Simulation summary

We ran PBEsol+DMFT on Hf5Ir4Co (No. 123) (remark: not the ground state) and found that its maximum dynamically screened moment of a d shell in the paramagnetic state is 0.975 Bohr magnetons and its largest equal-time local magnetic moment of any d shell is 1.628 Bohr magnetons. We ran DFT (r2SCAN) on Ba3FeSn2O9 (No. 164) (at 5 GPa) and found that its relative volume change is -2.972 %. When SrNi2Ga2 (No. 70) is calculated with HISS, the calculated energy band gap is 0.00 eV. We ran SCAN0 on Sc6WO12 (No. 148) and found that its calculated energy band gap is 5.73 eV. When Chevrel-phase Mo3S4 (-1.5% uniaxial deformation along [1-100]) is calculated with non-SCC DFTB+LJ (tight binding), the calculated energy band gap is 0.16 eV. Measurements on unstrained Mo3S4 (Mo6PbS8 type, R-3) find a band gap of 0 eV (a metal, no gap). When Pt2CoNiAl6 (No. 6) (+4.5% (001) biaxial strain) is calculated with r2SCAN-L, the calculated energy band gap is 0.00 eV. When C16H11N3 (P-1) (at 1 GPa) is calculated with rVV10, the atomic volume is 8.9 Å3/atom. Measurements on C16H11N3 (P-1) at ambient pressure find a volume of 9.89 Å³/atom (293 K, diffraction). When V6MoFe (No. 123) is calculated with PET-OMat-S (machine-learned potential), the elastic modulus C44 is 30.65 GPa, the Poisson's ratio (Hill) is 0.389, the longitudinal wave velocity of the polycrystalline aggregate is 6.026 km s⁻¹, the isotropic aggregate V_S is 2.566 km s⁻¹ and the Debye temperature from elastic constants is 365.2 K.